DFT results

| formula | space group | case | observed | method | remark | volume per atom [Å3/atom] |
|---|---|---|---|---|---|---|
| gamma-Li3PO4 | - | -2% biaxial strain parallel to (001) | unstrained Li3PO4 (Pnma): volume 9.89 Å³/atom (diffraction) | MACE-MPA-0 (machine-learned potential) | - | 10.1 |
| ordered W0.5Mo0.5Se2 | P-6m2 | - | - | rev-vdW-DF2 | - | 20.9 |
| HfSiO4 | Ima2 | - | HfSiO4 (I41/amd): volume 10.73 Å³/atom (diffraction) | DFT-PBE | - | 25.5 |
| HfMoO5 | Pm | - | - | PET-OMat-S+D3(BJ) (machine-learned potential) | - | 13.6 |
| Sn2Si3Ge5 | I-4m2 | -1.5% biaxial strain in the (100) plane | - | DFT-PBEsol | - | 23.5 |
| zirconium tin selenide (ZrSn2Se6) | C2/m | - | - | optB88-vdW | - | 27.2 |
| hexagonal BaVSe3 | - | +2% biaxial strain parallel to (0001) | unstrained BaVSe3 (P63/mmc): volume 24.87 Å³/atom (diffraction) | PET-OMat-S (machine-learned potential) | - | 26.4 |
| orthorhombic NaOH | - | - | NaOH (P21/m): volume 10.98 Å³/atom (diffraction) | DFT-PBE | - | 11.3 |
| ordered Ge0.5Si2.5N4 | I-4 | - | - | DFT (LDA) | - | 9.7 |
| strontium iron niobium oxide (SrFeNbO5) | C2/c | - | - | PBE+U | - | 14.5 |
| Co3Ag2Cu intermetallic | P3m1 | - | - | DFT-PBE | - | 13.5 |
| La2Ag3Pd3Al4 intermetallic | Amm2 | -2.4% biaxial strain parallel to (100) | - | DFT-PBE | - | 19.1 |
| ordered AlAs0.25Sb0.75 | Cmmm | 2 GPa | - | DFT (LDA) | - | 19.8 |
| D022 VPt3 | - | - | volume 14.36 Å³/atom (diffraction) | MEAM (force field) | - | 14.5 |
| cadmium manganese telluride (CdMnTe2) | P3m1 | - | - | DFT-PBEsol | not the ground state | 32.3 |
| PbBi2SnO6 | P4/mmm | - | - | DFT-PBEsol | - | 16.0 |
| ε-CoSi | - | - | - | GFN1-xTB (tight binding) | - | 11.5 |
| B2 CdAu | - | - | volume 18.30 Å³/atom (diffraction) | PET-MAD-S 1.6 (machine-learned potential) | - | 18.8 |
| chalcopyrite MgSiN2 | - | - | - | CHGNet 0.3.0 (machine-learned potential) | - | 10.8 |
| cadmium mercury zinc sulfide (Cd3HgZn2S6) | P3m1 | - | - | Stillinger-Weber (force field) | - | 23.0 |
| lead cadmium telluride (Pb5CdTe6) | C2/m | +3% axial strain in the [010] direction | - | DFT-PBE | - | 34.6 |
| vanadium hydride (V2H) | C222 | -2.4% biaxial strain parallel to (100) | - | DFT-PBE | - | 9.6 |
| ordered In0.75Al0.125Ga0.125S | Amm2 | -1.2% biaxial strain parallel to (010) | - | DFT-PBE | - | 27.1 |
| cobalt platinum silicide (Co3Pt2Si10) | I4/mmm | - | - | DFT-PBEsol | - | 13.7 |